Simulation summary

α-lithium aluminate / full matrix elements in PBEsol, on HSE06's bands / electron mobility from full matrix elements 150 cm²/(V s)
orthorhombic MnMoN2 [Pbcm] / r²SCAN / energy of formation -0.64 eV/atom
monoclinic Ca3La2Sb3O14 [C2/m] / r²SCAN / bulk modulus 141 GPa
tetragonal Ca5Ag2Bi [I4/mcm] / r²SCAN / largest atomic moment 0.03 μB / magnetisation 0.02 T / size of the spin polarisation at Fermi level 23 %
monoclinic La4Al2O9 [P21/c] / Boltzmann equation in r2SCAN / share of the lattice thermal conductivity that is tunnelling between modes at 300 K by the Boltzmann equation in r2SCAN 26.83 % / mean width of the phonons, as a share of their frequency, at 300 K by the Boltzmann equation in r2SCAN 3.18 %
tetragonal ScAsO4 (scandium arsenate) [I41/a] / r²SCAN / net moment 0.00 μB/atom
monoclinic Sc2ZrN3 [C2/m] / r²SCAN / width of the clear window above the lowest plasmon 0.69 eV / width of the hyperbolic range of photon energy 0.00 eV / chroma C* 57 / lightness L* 36 / redness a* 52 / yellowness b* -24
cubic Sr2Ge (distrontium germanide) [Fm-3m], element: Ge / harmonic phonons in HSE06 (as a correction to r2SCAN's) / root-mean-square displacement of Ge along one axis at 0 K by HSE06 0.0474 Å / root-mean-square displacement of Ge along one axis at 298 K by HSE06 0.1082 Å
hexagonal YAgSi [P-62m] / G₀W₀@r2SCAN / lifetime of electrons at 2 eV by G0W0 9.6 fs / inelastic mean free path of electrons at 2 eV by G0W0 2.9 nm / inelastic mean free path of electrons at 5 eV by G0W0 0.7 nm / lifetime of holes at 2 eV by G0W0 7.4 fs / inelastic mean free path of holes at 2 eV by G0W0 2.8 nm
AgSe2 [Pa-3], (210) surface / r2SCAN+rVV10 / surface energy 0.55 J/m2
stannite Cu2ZnSiTe4 [I-42m] / r2SCAN+rVV10 / lowest optical vibration at Γ 55 cm⁻¹ / highest vibration at Γ, with the longitudinal shift 358 cm⁻¹ / mean frequency of the polar vibrations 180 cm⁻¹
monoclinic Ba3MnSb2O9 [C2/c] / r2SCAN+U / net moment 0.00 μB/atom
WC-type molybdenum mononitride / r²SCAN / width of the hyperbolic range of photon energy 0.00 eV / chroma C* 17 / lightness L* 70 / redness a* 12 / yellowness b* 12 / least plasma energy over polarisations 7.36 eV
orthorhombic CaTh4As5 [Immm] / r²SCAN / bulk modulus 91 GPa
orthorhombic SbO(AsO4) [P212121] / Boltzmann equation in r2SCAN / share of the lattice thermal conductivity that is tunnelling between modes at 300 K by the Boltzmann equation in r2SCAN 4.30 % / ratio of the best direction's lattice thermal conductivity to the worst's at 300 K by the Boltzmann equation in r2SCAN 2.42 / lattice thermal conductivity in its worst direction at 300 K by the Boltzmann equation in r2SCAN 3.82 W/(m K) / mean width of the phonons, as a share of their frequency, at 300 K by the Boltzmann equation in r2SCAN 1.31 % / mean lattice thermal conductivity in r2SCAN at 300 K 6.06 W/(m K)
(21-30) hexagonal Sc6FeTe2 surface [P-62m] / r²SCAN / surface energy 0.93 J/m2
(111) B2 SmRh surface / r²SCAN / surface energy 1.31 J/m2
monoclinic InAlTe3 [Cc] / r2SCAN+rVV10 / energy of formation -0.47 eV/atom
rhombohedral GaCrF6 [R-3] / r2SCAN+U / energy of formation -2.98 eV/atom
chalcopyrite silver aluminum selenide / r2SCAN+rVV10 / lattice thermal conductivity in its best direction at 300 K by the Boltzmann equation in r2SCAN 0.76 W/(m K)
monoclinic LiTa3O8 [C2/c] / r2SCAN+rVV10 / net moment 0.00 μB/atom
triclinic CaSi2O5 / r2SCAN, Reuss's bound at 300 K / Reuss bulk modulus at 300 K by r2SCAN 114.7 GPa; vs experimental value: CaSi2O5 (C2/c): bulk modulus = 178.2 GPa (single crystal, single-crystal X-ray diffraction to 5.9 GPa)
Ag3CuS2 [I41/a] / r²SCAN / energy of formation -0.15 eV/atom
monoclinic CaLaCoNbO6 [Pc] / r2SCAN+U / largest atomic moment 2.62 μB / magnetisation 0.00 T / lead of parallel spins over the best other order -6 meV per magnetic atom